Computed values

Compound & Space group & Case & observed & Method & Remark & Result \\
\hline
MgZr & R-3m, #166 & - & - & DFT (r2SCAN) & - & density ρ 4.283 g cm⁻³; mean nearest-neighbour distance 3.068 Å; unit-cell parameter a 3.068 Å; unit cell dimension c 16.48 Å; mean distance d_avg of the 12 nearest atoms from the Zr site 3.169 Å \\
InGaAlSb3 & Imm2 & -1% biaxial strain in the (100) plane & - & DFT (PBEsol) & - & softest optical mode frequency at q = 0 (negative if unstable) 40.34 cm-1 \\
TiNbGe2 & Amm2, #38 & - & - & DFT (PBEsol) & - & softest optical mode frequency at q = 0 (negative if unstable) 89.59 cm-1 \\
NaLuSe2 & R-3m, #166 & in the NaLuS2 lattice & - & DFT (r2SCAN) & - & softest optical mode frequency at q = 0 (negative if unstable) 133.1 cm-1 \\
W3MoSe2Te6 & Pm, #6 & - & - & rVV10 & doubtful: it includes the strain energy of another functional's geometry & formation energy -0.10 eV per atom \\
MnFe2Co3 & Cmmm, #65 & - & - & DFT (PBEsol) & - & highest spin moment of any atom 3.061 μ_B \\
ordered Sn0.5Si0.5O2 & P-3m1, #164 & - & - & hybrid DFT (HSE06) & - & theoretical smallest direct gap 3.574 eV \\
HfZrGeSiO8 & I-4 & +0.8% biaxial strain in the (001) plane & - & DFT (PBE) & - & conduction-band effective mass 1.67 m0 \\
lithium gallium sulfide & P3m1, #156 & - & LiGaS2 (orthorhombic Pna21): band gap = 4.15 eV (single crystal, optical absorption) & GW (G₀W₀@PBE) & - & theoretical smallest direct gap 2.230 eV \\
Ga5P2As2Sb & R3m, #160 & - & - & MACE-MPA-0+D3(BJ) (machine-learned potential) & - & softest optical mode frequency at q = 0 (negative if unstable) 39.06 cm-1 \\
cubic strontium titanium oxide & - & in the BaTiO3 lattice & unstrained SrTiO3 (perovskite, Pm-3m): smallest direct gap = 3.75 eV (ellipsometry) & GW (G₀W₀@PBE) & - & theoretical smallest direct gap 3.386 eV \\
Ga2Al3As4P & R3m, #160 & - & - & SevenNet-0 (machine-learned potential) & - & softest optical mode frequency at q = 0 (negative if unstable) 48.31 cm-1 \\
Mo2N & R-3m & -2.25% biaxial strain in the (0001) plane & - & DFT-LDA & - & DOS near E_F (about ±0.2 eV) 0.563 states/eV per atom; average electron speed at the Fermi level 4.108 10⁵ m/s \\
Y3Sc2AlN6 & P3m1, #156 & -1.2% uniaxial deformation along [11-20] & - & DFT (PBE) & - & volume 12.5 Å³ per atom \\
Ca4GeN4 & P21/c, #14 & +3% (010) biaxial strain, out-of-plane dimension fixed & - & hybrid DFT (HSE06) & - & theoretical smallest direct gap 2.317 eV \\
Zn2TeSe & R-3m & - & - & PET-OMat-S (machine-learned potential) & - & softest optical mode frequency at q = 0 (negative if unstable) -50.81 cm-1 \\